DFT results

K6Yb3P5S20 (C2/c) was studied in revPBE+D3 (remark: it relaxed far from the starting structure), where its magnetic moment per atom equals 0.09 μB per atom.
otavite (CdCO3) (R-3c) was studied in HSE, where its average volume per atom equals 11.6 Å³ per atom. In the lab, it shows a volume of 11.39 Å³/atom (diffraction).